First-principles data

Q: What does G0W0@r2SCAN give for CaInIO$_6$ (space group #163) (start: r²SCAN)?
A: The minimum over k of E$_c$(k) − E$_v$(k) in r2SCAN-based G0W0 is 5.08 eV and the direct QP gap minus fundamental QP gap (G_0W_0 from r2SCAN) is 0.10 eV.

Task: estimate the G0W0@r2SCAN result for AlSiTe (space group #166) (start: r²SCAN).
Answer: minimum over k of E$_c$(k) − E$_v$(k) in r2SCAN-based G0W0 2.53 eV and direct QP gap minus fundamental QP gap (G_0W_0 from r2SCAN) 0.31 eV

Q: What does G0W0@r2SCAN give for SrCd$_2$P$_2$ (space group #164) (start: r²SCAN)?
A: The minimum over k of E$_c$(k) − E$_v$(k) in r2SCAN-based G0W0 is 1.50 eV and the direct QP gap minus fundamental QP gap (G_0W_0 from r2SCAN) is 0.00 eV.
Experimentally, SrCd2P2 (P-3m1) has a band gap of 1.29 eV (a direct gap, at 298 K, by photoluminescence, on a powder).

Q: What does G0W0@r2SCAN give for GaSiSe (space group #166) (start: r²SCAN)?
A: The minimum over k of E$_c$(k) − E$_v$(k) in r2SCAN-based G0W0 is 2.00 eV and the direct QP gap minus fundamental QP gap (G_0W_0 from r2SCAN) is 0.00 eV.

Q: What does G0W0@r2SCAN give for Li$_2$BaSnTe$_4$ (space group #121) (start: r²SCAN)?
A: The minimum over k of E$_c$(k) − E$_v$(k) in r2SCAN-based G0W0 is 1.61 eV and the direct QP gap minus fundamental QP gap (G_0W_0 from r2SCAN) is 0.00 eV.

Q: What does G0W0@r2SCAN give for SrNd$_2$Se$_4$ (space group #122) (remark: 4f levels left out)?
A: The minimum over k of E$_c$(k) − E$_v$(k) in r2SCAN-based G0W0 is 3.06 eV and the direct QP gap minus fundamental QP gap (G_0W_0 from r2SCAN) is 0.00 eV.

Task: estimate the G0W0@r2SCAN result for rocksalt magnesium oxide (start: r²SCAN).
Answer: minimum over k of E$_c$(k) − E$_v$(k) in r2SCAN-based G0W0 8.14 eV and direct QP gap minus fundamental QP gap (G_0W_0 from r2SCAN) 0.00 eV
Measurements on MgO (Fm-3m) find a band gap of 7.8 eV (rock-salt, approximate).

Task: estimate the G0W0@r2SCAN result for rubidium carbodiimide (Rb$_2$CN$_2$) (space group #12) (start: r²SCAN).
Answer: minimum over k of E$_c$(k) − E$_v$(k) in r2SCAN-based G0W0 5.49 eV and direct QP gap minus fundamental QP gap (G_0W_0 from r2SCAN) 0.00 eV

Task: estimate the G0W0@r2SCAN result for Ag$_2$Hf(PO$_4$)$_2$ (space group #147) (start: r²SCAN).
Answer: minimum over k of E$_c$(k) − E$_v$(k) in r2SCAN-based G0W0 5.86 eV and direct QP gap minus fundamental QP gap (G_0W_0 from r2SCAN) 0.11 eV

Q: What does G0W0@r2SCAN give for Mg$_4$Te$_3$S (space group #25) (start: r²SCAN)?
A: The minimum over k of E$_c$(k) − E$_v$(k) in r2SCAN-based G0W0 is 3.60 eV and the direct QP gap minus fundamental QP gap (G_0W_0 from r2SCAN) is 0.08 eV.

Task: estimate the G0W0@r2SCAN result for CsTmSiS4 (space group P212121) (start: r²SCAN) (remark: 4f levels left out).
Answer: minimum over k of E$_c$(k) − E$_v$(k) in r2SCAN-based G0W0 4.90 eV and direct QP gap minus fundamental QP gap (G_0W_0 from r2SCAN) 0.03 eV

Task: estimate the G0W0@r2SCAN result for wolframite-type zinc tungstate (start: r²SCAN).
Answer: minimum over k of E$_c$(k) − E$_v$(k) in r2SCAN-based G0W0 4.61 eV and direct QP gap minus fundamental QP gap (G_0W_0 from r2SCAN) 0.00 eV

Q: What does G0W0@r2SCAN give for R-niobium pentoxide (start: r²SCAN)?
A: The minimum over k of E$_c$(k) − E$_v$(k) in r2SCAN-based G0W0 is 4.73 eV and the direct QP gap minus fundamental QP gap (G_0W_0 from r2SCAN) is 0.64 eV.
Experimentally, Nb2O5 (orthorhombic, Pbam) has a band gap of 3.5 eV.

Q: What does G0W0@r2SCAN give for Sr$_3$Si$_2$As$_4$ (space group #15) (start: r²SCAN)?
A: The minimum over k of E$_c$(k) − E$_v$(k) in r2SCAN-based G0W0 is 1.92 eV and the direct QP gap minus fundamental QP gap (G_0W_0 from r2SCAN) is 0.00 eV.

Q: What does G0W0@r2SCAN give for Ga2Te3 (space group Cc) (start: r²SCAN)?
A: The minimum over k of E$_c$(k) − E$_v$(k) in r2SCAN-based G0W0 is 1.74 eV and the direct QP gap minus fundamental QP gap (G_0W_0 from r2SCAN) is 0.14 eV.

Q: What does G0W0@r2SCAN give for sphalerite (zinc sulfide) (start: r²SCAN)?
A: The minimum over k of E$_c$(k) − E$_v$(k) in r2SCAN-based G0W0 is 3.73 eV and the direct QP gap minus fundamental QP gap (G_0W_0 from r2SCAN) is 0.00 eV.
In the lab, it shows a band gap of 3.85 eV (zincblende, 19 K, measured value quoted from literature).

Q: What does G0W0@r2SCAN give for SrZn2As2 (space group P-3m1) (start: r²SCAN)?
A: The minimum over k of E$_c$(k) − E$_v$(k) in r2SCAN-based G0W0 is 1.25 eV and the direct QP gap minus fundamental QP gap (G_0W_0 from r2SCAN) is 0.00 eV.

Task: estimate the G0W0@r2SCAN result for BiGa$_2$Se$_4$ (space group #126) (start: r²SCAN).
Answer: minimum over k of E$_c$(k) − E$_v$(k) in r2SCAN-based G0W0 3.13 eV and direct QP gap minus fundamental QP gap (G_0W_0 from r2SCAN) 0.05 eV

Task: estimate the G0W0@r2SCAN result for HfGeO4 (space group I41/a) (start: r²SCAN).
Answer: minimum over k of E$_c$(k) − E$_v$(k) in r2SCAN-based G0W0 6.97 eV and direct QP gap minus fundamental QP gap (G_0W_0 from r2SCAN) 0.11 eV

Q: What does G0W0@r2SCAN give for SrMg2As2 (space group P-3m1) (start: r²SCAN)?
A: The minimum over k of E$_c$(k) − E$_v$(k) in r2SCAN-based G0W0 is 2.76 eV and the direct QP gap minus fundamental QP gap (G_0W_0 from r2SCAN) is 0.35 eV.